DFT results

* CuNi3Zn4 (space group I4/mmm): PBEsol calculated electronic band gap 0.0 eV
* PbBr2 (space group P-3m1), sheet, 2-layer: LDA calculated electronic band gap 2.4 eV [experiment: bulk PbBr2 (Pnma): band gap 4.1 eV (8 K, two-photon excitation spectroscopy)]
* monoclinic KO3Cl(010) slab, 11.2 Å thick film: HSE06@PBE calculated electronic band gap 6.9 eV [experiment: bulk KO3Cl (P21/m): band gap 8.0 eV (reflection and photoemission yield spectra)]
* HfTiGe2(010) slab (space group P21/m), 11.4 Å thick film: LDA (VWN) calculated electronic band gap 0.0 eV
* S (space group Cmmm), (001) surface, 12.9 Å film: LDA calculated electronic band gap 0.0 eV [experiment: bulk S (orthorhombic, Fddd): band gap 2.6 eV]
* Cs3AgO (space group P63/mmc): WC calculated electronic band gap 1.5 eV
* anti-CdI2-type Ti2O (space group P-3m1), (10-10) surface, 12.9 Å film: PBEsol+U calculated electronic band gap 0.0 eV
* Pd, (111) film, thickness ≈ 9 Å, Pt substituted for the outermost Pd: PBE calculated electronic band gap 0.0 eV
* Pt6GeGaSi (space group P-6): LDA calculated electronic band gap 0.0 eV
* monoclinic ZrO2(001) slab, 7.8 Å thick film: HSE06@PBE calculated electronic band gap 5.8 eV [experiment: bulk ZrO2 (P21/c): band gap 5.5 eV]
* GeSi5 (space group P3m1): r2SCAN calculated electronic band gap 0.8 eV
* HfZr2Se6 (space group R-3), sheet, 4-layer: HSE06@PBE calculated electronic band gap 1.3 eV
* CsRbSnCl6 (space group F-43m): GW (G0W0 from PBE) calculated electronic band gap 5.1 eV
* Ge2SnSiO8 (space group P-1): AM05 calculated electronic band gap 1.5 eV
* PtCu2(11-20) slab (space group P-3m1), 5.4 Å thick film: PBE calculated electronic band gap 0.0 eV
* Mg3Sc (space group P63/mmc): LDA calculated electronic band gap 0.0 eV